Calculated properties

compound  space group  system  expt.  functional  result
BaSrBiI  R3m  -  -  HSE06  calculated Eg (direct) 1.745 eV; harmonic mean of the directional hole effective masses 0.496 m0
InGaSc2N4  R3m  -  -  HISS  calculated Eg (direct) 3.022 eV
cubic BAs  F-43m  +2.25% shear strain between [110] and [001]  unstrained BAs (zinc blende, F-43m): smallest direct gap = 4.12 eV (300 K, spectroscopic ellipsometry)  PBEsol+SOC  calculated Eg (direct) 2.881 eV
ordered Al2S2Te0.5Se0.5  Cm  biaxial ε∥ = -1.5%, (100) plane  -  vdW-DF-cx  calculated Eg (direct) 1.197 eV
fergusonite LaNbO4  C2/c  -  band gap = 4.35 eV (monoclinic fergusonite, powder, UV-vis diffuse reflectance)  r²SCAN+rVV10+SOC  calculated Eg (direct) 4.385 eV
bismuthinite (Bi2S3)  Pnma  +1.5% biaxial strain in the (100) plane  Bi2S3 (Pnma): smallest direct gap = 1.7 eV (electrodeposited film)  MGGAC  calculated Eg (direct) 2.019 eV
RbYS2  R-3m  at 1 GPa  -  PBEsol  calculated Eg (direct) 2.779 eV
CdCa2O3  Immm  -  -  TASK  calculated Eg (direct) 2.128 eV
Tl3LiFr2Cl6  Amm2  -  -  r²SCAN+rVV10  calculated Eg (direct) 3.218 eV
Mg2Cd5STe6  R3m  -  -  B3LYP+SOC  calculated Eg (direct) 1.114 eV
ThLiNSe  R-3m  shear strain of +4.5% between the [11-20] and [1-100] directions  -  HSE06  calculated Eg (direct) 2.895 eV; strain energy per atom 5.427 meV per atom; τ 2.038 GPa
SnHfS2Se2  P-3m1  biaxial ε∥ = -1.5%, (0001) plane  -  PBE0  calculated Eg (direct) 2.342 eV